| Compound | Symmetry | Theory | Result | lab value |
|---|---|---|---|---|
| SrLa4Ti4O15 | P-3c1 | PBEsol, of the electrons alone, at long wavelengths | optical refractive index 2.478; n_max − n_min 0.126 | - |
| sodium lead fluoride (NaPbF3) | R3c | a switching path (energies and Berry phases in r2SCAN) | theoretical polarization switching field 16.5 MV/cm | - |
| W2PSe4Cl3 | R3 | G0W0 with the Wannier-Mott model (from r2SCAN) | G0W0-BSE energy of the first direct exciton 1.95 eV | - |
| Li2GeTeO6 | R3 | DFT (r2SCAN) | static εr 10.0 | - |
| half-Heusler MgNiSb | F-43m | DFT-PBEsol | electron-phonon-coupling-weighted log-average phonon energy 17.3 meV; product λ⟨ω²⟩ of EPC constant and mean square phonon frequency 105 meV² | - |
| radium strontium iodide (Ra2SrI6) | Immm | DFT (r2SCAN) | ρ_calc 4.95 g/cc; energy relative to competing phases 31 meV per atom; crystal binding energy relative to isolated atoms 3.36 eV/atom | - |
| L12 ScAl3 | - | r2SCAN with the coupling to phonons | electronic heat capacity coefficient γel (r2SCAN functional) 3.31 mJ/(mol K²) | - |
| strontium mercury silicide (SrHgSi) | P6_3/mmc | DFT (r2SCAN) | volume per atom 26.2 Å^3/atom | - |
| cesium lead chloride (CsPbCl3) | R-3c | r2SCAN+rVV10 | volume per atom 34.8 Å^3/atom | CsPbCl3 (Pm-3m): volume 35.22 Å³/atom (diffraction) |
| CsSiH3 | P21/m | r2SCAN+rVV10 | magnetization M 0.00 Bohr magnetons per atom | - |
| Hf2GeTe2 | P-3m1 | r2SCAN+rVV10 | volume per atom 26.2 Å^3/atom | - |
| palladium gallium chloride (PdGa2Cl6) | Fm-3m | r2SCAN+rVV10 | electron density-of-states effective mass 1.12 mₑ; lightest principal electron mass 0.57 mₑ; largest principal value of the conduction-band effective mass tensor 0.57 mₑ; energy of the next band above the CBM at the same k-point, relative to the CBM 1.19 eV; hole density-of-states effective mass 10.69 mₑ; lowest hole effective mass in any crystal direction 2.11 mₑ | - |